At the r2SCAN meta-GGA level, Er2Rh9B6 (P6/mmm) shows an atomic volume of 13.4 Å³ per atom.

According to r²SCAN+rVV10, CoCd3In8Sn4As16 (I-4m2, tetragonal) has an atomic volume of 27.5 Å³ per atom.

At the r2SCAN meta-GGA level, Ga2SiSe (Pna21, orthorhombic) shows an atomic volume of 23.2 Å³ per atom.

According to r²SCAN+rVV10, Sm2MgSe4 (Fd-3m, cubic) has an atomic volume of 29.0 Å³ per atom.

According to r2SCAN meta-GGA, ScIr3B2 (P6/mmm, hexagonal) has an atomic volume of 12.8 Å³ per atom.

At the r2SCAN meta-GGA level, MnP-type PtGe (Pnma) shows an atomic volume of 16.4 Å³ per atom. As measured, it has a volume of 16.08 Å³/atom (diffraction).

According to r²SCAN+rVV10, ThMo2Ge2C (P4/mmm, tetragonal) has an atomic volume of 16.5 Å³ per atom.

According to r²SCAN+rVV10, TlSmTe2 (R-3m) has an atomic volume of 35.1 Å³ per atom.

At the r2SCAN meta-GGA level, B2 TiRu (Pm-3m, cubic) shows an atomic volume of 14.4 Å³ per atom. Experiment gives it a volume of 14.42 Å³/atom (diffraction).

At the r2SCAN meta-GGA level, Ag16OsTa15O48 (R-3, rhombohedral) shows an atomic volume of 12.1 Å³ per atom.

At the r²SCAN+rVV10 level, Li2Co3NbO8 (P63mc, hexagonal) shows an atomic volume of 9.2 Å³ per atom.

According to r²SCAN+rVV10, MgPdIn3 (I4mm, tetragonal) has an atomic volume of 21.3 Å³ per atom.

According to r²SCAN+rVV10, strontium gallium tantalate (Sr2GaTaO6) (I4/m, tetragonal) has an atomic volume of 12.2 Å³ per atom. Experiment gives it a volume of 12.27 Å³/atom (298 K, diffraction).

At the r²SCANh level, AgZn2GaS4 (I-42m, tetragonal) shows an atomic volume of 20.5 Å³ per atom.

According to HSE06 hybrid DFT, CaTm2Ge4O12 (Cmme, orthorhombic) has an atomic volume of 13.1 Å³ per atom.

According to r²SCAN+rVV10, Ruddlesden-Popper Sr3Fe2O6 has an atomic volume of 13.6 Å³ per atom.

At the r2SCAN meta-GGA level, HfCu2Si2 (I4/mmm, tetragonal) shows an atomic volume of 14.0 Å³ per atom.

According to r²SCAN+rVV10, beryllium diphosphide (BeP2) (C2/c, monoclinic) has an atomic volume of 15.7 Å³ per atom.

According to r2SCAN meta-GGA, Sr2Fe2OSe2F2 (I4/mmm, tetragonal) has an atomic volume of 17.2 Å³ per atom.

According to r2SCAN meta-GGA, Ta7Mo5 (P4/mmm, tetragonal) has an atomic volume of 16.9 Å³ per atom.

At the r2SCAN meta-GGA level, CaAu6 (C2/c) shows an atomic volume of 19.5 Å³ per atom.

According to r2SCAN meta-GGA, RbCO2F (P21/m, monoclinic) has an atomic volume of 18.2 Å³ per atom.

At the r²SCAN+rVV10 level, AgZnInSe3 (C2221, orthorhombic) shows an atomic volume of 25.7 Å³ per atom.

At the r2SCAN meta-GGA level, Ba3In2O5Cl2 (I4/mmm, tetragonal) shows an atomic volume of 18.9 Å³ per atom. Experiment gives it a volume of 18.64 Å³/atom (diffraction).

At the r²SCAN+rVV10 level, Ba3CuZn3 (C2/m, monoclinic) shows an atomic volume of 29.8 Å³ per atom.

According to r²SCAN+rVV10, Na5PS4F2 (Amm2) has an atomic volume of 19.4 Å³ per atom.

According to HSE06+D3, CdIn4Sb4Se (R3m, rhombohedral) has an atomic volume of 32.4 Å³ per atom.

At the r2SCAN meta-GGA level, Ag8Cd15PdAl8O32 (C2, monoclinic) shows an atomic volume of 14.2 Å³ per atom.

At the r²SCAN+rVV10 level, NiPdSb6 (C2/m, monoclinic) shows an atomic volume of 25.2 Å³ per atom.

According to r²SCAN0, BiF3 (P-3c1) has an atomic volume of 12.6 Å³ per atom. In experiments on BiF3 (Fm-3m), the volume is 12.10 Å³/atom (295 K, diffraction).

According to r2SCAN meta-GGA, BaNiSi2 (Cmcm, orthorhombic) has an atomic volume of 20.1 Å³ per atom.

According to r2SCAN meta-GGA, Mn3IrGe (P213, cubic) has an atomic volume of 14.7 Å³ per atom.